Simulation summary

DFT-PBEsol gives ordered Sn0.25Si0.25Ge0.5 (space group I-42d, #122) ((001) in-plane biaxial strain of -3%) a calculated E_gap of 0.24 eV.

DFT-r2SCAN gives ordered KI0.5Br0.5 (space group P4/mmm, #123) a calculated E_gap of 4.75 eV.

DFT-PBE predicts that Ni2PdCo2 (space group R-3m, #166) ((0001) plane strained biaxially by +2%, remaining dimensions unchanged) has a calculated E_gap of 0.00 eV.

Experimentally, unstrained GaP0.5As0.5 (alloy, F-43m) has a band gap of 2.0 eV (300 K). DFT-PBE gives CuAu-ordered GaP0.5As0.5 ((001) in-plane biaxial strain of -1.6%) a calculated E_gap of 0.88 eV.

PBE0 gives TiSi2C3 (space group P3m1, #156) a calculated E_gap of 2.74 eV.

PBE0@PBE gives spinel CdIn2O4 (space group Fd-3m) a calculated E_gap of 2.97 eV.

Measurements on PbSe (Fm-3m) find a band gap of 0.27 eV (powder, diffuse reflectance). B3PW91 gives rocksalt lead selenide a calculated E_gap of 1.20 eV.

DFT-HSE06 gives ordered WS1.5Te0.5 (space group P3m1, #156) a calculated E_gap of 0.90 eV.

DFT-r2SCAN predicts that Ti6ZrN7 (space group C2/m, #12) ((001) in-plane biaxial strain of +0.8%) has a calculated E_gap of 0.00 eV.

When unstrained TiO2 (anatase, I41/amd) is measured, the band gap is 3.2 eV. DFT-HSE06 predicts that anatase titanium dioxide (uniaxial strain ∥ [001]: -2.25%) has a calculated E_gap of 3.43 eV.

DFT (LDA) gives ZrPbTe3 (space group R3m, #160) a calculated E_gap of 0.00 eV.

Experimentally, unstrained CsCdBr3 (P63/mmc) has an optical gap of 4.1 eV (experimental value quoted from earlier work). HSE06@PBE gives CsNiCl3-type cesium cadmium bromide (sheared by +1.8% between the [11-20] and [1-100] axes) a calculated E_gap of 3.99 eV.